Crystal  Symmetry  System  experimental value  Functional  Result
ZrSiC2  P3m1  In substituting for Zr, 1 in 9  -  PET-OMAD-S+D3(BJ) (machine-learned potential)  substitution energy 2.39 eV
spinel CdAl<sub>2</sub>O<sub>4</sub>  -  -  formation enthalpy = -1917 kJ/mol (298 K, Kubaschewski's thermochemical tables)  r2SCAN  E<sub>form</sub> -2.70 eV/atom